crystal; space group; case; functional; result; expt.
YScPt; P-62m; -; DFT (PBEsol); formation enthalpy -0.94 eV atom⁻¹; -
rock-salt GaAs; Fm-3m; -; MACE-MPA-0 (machine-learned potential); volume per atom 19.0 Å³/atom; GaAs (F-43m): volume = 22.59 Å³/atom (diffraction)
Ag2TeI4(100); I4/m, No. 87; 4.0 Å thick; r2SCAN meta-GGA; surface energy γ 0.23 J m⁻²; -
Ti6CSb2(101); Fm-3m, No. 225; 19.1 Å thick; DFT (PBEsol); electron work function 4.04 eV; -
ordered CaCuP0.5As0.5; P-6m2, No. 187; neutral Cu-on-Ca antisite defect, 24-atom supercell; r²SCAN+D3(BJ); N(E) within ~0.4 eV of E_F 0.122 states/eV per atom; -
CoPt3Se8; R-3m; sheet, 1 layer; HSE06 hybrid DFT; electron work function 6.02 eV; -
MgB4; Pnma; -; HSE06 hybrid DFT; calculated energy gap 0.70 eV; -
ordered SnTe0.25S1.75; P3m1, No. 156; sheet, 1-layer; HSE06+D3; calculated energy gap 1.62 eV; -